Calculated properties

güggenite (MgCu2O3), uniaxially strained by +0.5% along [100]
functional: PET-OMAD-S (machine-learned potential)
volume: 9.9 Å³/atom
experimental value: unstrained MgCu2O3 (Pmmn): volume 9.94 Å³/atom (diffraction)

MgMnRh2 [Fm-3m]
functional: PET-OMat-S (machine-learned potential)
remark: not the ground state
shear modulus (Hill average): 58.36 GPa
Young's modulus (Hill average): 153.8 GPa
elastic constant C11: 181.4 GPa
elastic constant C12: 119.5 GPa
elastic constant C44: 89.14 GPa
Poisson's ratio (Hill average): 0.317

UNTe [P4/nmm, no. 129]
functional: DFT (LDA)
remark: doubtful: it relaxed to a cell whose proportions differ from the given one's by over 8%
net moment: 0.32 μB/atom

ScTaO4 [Cmmm], +2% uniaxial strain along [010]
functional: DFT (PBEsol)
volume: 12.0 Å³/atom

Mn5Ir4 [I4/mmm, no. 139], at 12 GPa
functional: DFT (LDA)
remark: not the ground state
density of states within about 0.2 eV of the Fermi level: 1.211 states/eV per atom
spin polarisation near the Fermi level: 1.49 %
largest spin moment on one atom: 1.083 μB

Lu4Sn3PbO14 [R-3m, no. 166]
functional: DFT (r2SCAN)
mean electron mass: 0.38 m_e

anatase (titanium dioxide)
functional: PBEsol+U
remark: doubtful: it includes the strain energy of another functional's geometry
energy relative to the Pbcn structure: -8.92 meV/atom

Rb3TaTe4 [I-43m, no. 217]
functional: DFT (PBEsol)
hole mass (harmonic mean over directions): 0.775 m_e
elastic constant C11: 27.11 GPa
elastic constant C12: 4.66 GPa
elastic constant C44: -3.03 GPa

AlB2-type NbB2 [P6/mmm]
functional: GW (G₀W₀@PBE)
density of states within about 0.2 eV of the Fermi level: 0.341 states/eV per atom
mean Fermi velocity: 8.511 10⁵ m/s

CrPd9Ag2 [P4/mmm, no. 123], in the ferromagnetic phase
functional: vdW-DF-cx
remark: doubtful
net moment: 0.25 μB/atom

V2MoSi2 [P4/mbm, no. 127]
functional: DFT (r2SCAN)
elastic constant C33: 298.9 GPa
elastic constant C44: 139.6 GPa
Poisson's ratio (Hill average): 0.252
longitudinal speed of sound in a polycrystal: 7.793 km/s
transverse speed of sound in a polycrystal: 4.486 km/s
elastic Debye temperature: 624.3 K

TiSiC2 [P-4m2, no. 115]
functional: hybrid DFT (HSE06)
theoretical band gap: 1.64 eV

ScCu4As2 [P42/mnm, no. 136], using the ScCu4P2 cell parameters
functional: DFT (PBEsol)
theoretical band gap: 0.00 eV

TiMo3Co8 [P3m1]
functional: DFT (PBEsol)
net moment: 0.12 μB/atom

MgAu8 [I4/mmm], on the lattice of MgPt8
functional: DFT (r2SCAN)
mean distance to the nearest neighbour: 2.742 Å
mean distance from the Au site to its 12 nearest neighbours: 2.787 Å

Sc2In2P3F3 [C2, no. 5], uniaxially strained by +3% along [010]
functional: evGW0@r²SCAN
theoretical band gap: 1.58 eV

Na4ZnAs2 [R-3m, no. 166]
functional: DFT (r2SCAN)
hole mass (harmonic mean over directions): 0.761 m_e

CsLiZrF6 [P312], -3% biaxial strain in the (0001) plane
functional: hybrid DFT (HSE06)
theoretical smallest direct gap: 9.171 eV
hole mass (harmonic mean over directions): 1.980 m_e
energy relative to the unstrained cell: 6.711 meV/atom
mean in-plane stress, positive in tension: -1.658 GPa

La2IrO5 [I4/m, no. 87], (100) plane strained biaxially by +0.8%
functional: optB88-vdW
theoretical band gap: 0.00 eV

RbBrI6 [R-3m, no. 166]
functional: DFT (PBEsol)
theoretical smallest direct gap: 0.974 eV

Hg5BeS3Se3 [P3m1, no. 156]
functional: PET-MAD-S 1.6 (machine-learned potential)
volume: 25.8 Å³/atom

HfNb4 [C2/m, no. 12]
functional: DFT (r2SCAN)
density of states within about 0.2 eV of the Fermi level: 1.328 states/eV per atom
shear modulus (Hill average): 28.71 GPa
Young's modulus (Hill average): 81.17 GPa
Poisson's ratio (Hill average): 0.414
longitudinal speed of sound in a polycrystal: 4.475 km/s
transverse speed of sound in a polycrystal: 1.718 km/s

PdTaF6 [C2/m, no. 12]
functional: PBEsol+DMFT
largest lasting moment of a d shell in the paramagnet: 0.956 μB
largest instantaneous moment of a d shell: 1.000 μB

AuSn4 [I41/a, no. 88]
functional: hybrid DFT (HSE06)
remark: doubtful: it includes the strain energy of another functional's geometry
energy of formation: 0.05 eV/atom
experimental value: AuSn4 (phase not stated): formation enthalpy -9.25 kcal/mol (298.15 K)